Computed values

GW (G₀W₀@PBE) gives 3R-MoSSe (ε_biax = +2% in the (0001) plane) a calculated band gap of 1.0 eV. Experimentally, MoSSe (P3m1) has an optical gap of 1.68 eV (film, 1 layer, photoluminescence).
PET-OMat-S (machine-learned potential) gives CoPtSi2 (Pm) (at 6 GPa) a mean atomic volume of 13 Å³/atom.